Computed values

When VTi2HfO8 (Pm, #6) (uniaxial strain ∥ [100]: +2.4%) is calculated with r2SCAN+D3(BJ)-ATM, the magnetic moment per atom is 0.1 μ_B/atom.
We ran HSE on TiTaHf2O8 (Pmm2, #25) and found that its magnetic moment per atom is 0.1 μ_B/atom.
We ran GGA-PBE on Ni2Pd3VSiGe2 (Pm, #6) and found that its magnetic moment per atom is 0.2 μ_B/atom.
When Sn2Os2Ho (I4/mmm, #139) (at 1 GPa) is calculated with GGA-PBEsol, the magnetic moment per atom is 0.7 μ_B/atom.
We ran r²SCAN on MoWV2Te8 (P-6m2, #187) and found that its magnetic moment per atom is 0.2 μ_B/atom.
We ran GGA-PBE on ZrVN2 (Pmmm) and found that its magnetic moment per atom is 0.0 μ_B/atom.
We ran GGA-PBE on CrN (I4/mmm, #139) (ε_biax = +2.4% in the (001) plane, all other strains zero) and found that its magnetic moment per atom is 0.0 μ_B/atom.
When MnPbSr2O6 (P-3m1, #164) is calculated with GGA-PBEsol (remark: not the ground state), the magnetic moment per atom is 0.3 μ_B/atom.
When VZr3Ba4O12 (P4/mmm, #123) is calculated with PBE+U, the magnetic moment per atom is 0.1 μ_B/atom.
Measurements on TiNiO3 (R-3) find a saturation moment per atom of 0.446 μB (in a saturating field, 1.5 K, pulsed-field magnetisation). We ran PBE+U on ilmenite-type TiNiO3 and found that its magnetic moment per atom is 0.0 μ_B/atom.
When NiFe2Li3O6 (C2/m, #12) is calculated with r²SCAN, the magnetic moment per atom is 0.9 μ_B/atom.
When VRb2PAs (Immm, #71) (at 3 GPa) is calculated with GGA-PBEsol, the magnetic moment per atom is 0.4 μ_B/atom.
When unstrained Fe0.25Co0.25Ni0.25Pt0.25 (alloy, Fm-3m) is measured, the saturation moment per atom is 1.464 μB (magnetization isotherm at 50 K). We ran RPBE on FeCoPtNi (Pmmm) (-1.5% uniaxial strain along [010]) and found that its magnetic moment per atom is 1.4 μ_B/atom.
When WCuPb2O6 (I4/m, #87) is calculated with GGA-PBEsol, the magnetic moment per atom is 0.1 μ_B/atom.
When VMnB (Fmmm) (on the lattice of NbMnB) is calculated with r²SCAN, the magnetic moment per atom is 0.7 μ_B/atom.
We ran mBJ on CaMnC2O6 (R-3) (on the lattice of CaMgC2O6) and found that its magnetic moment per atom is 0.5 μ_B/atom.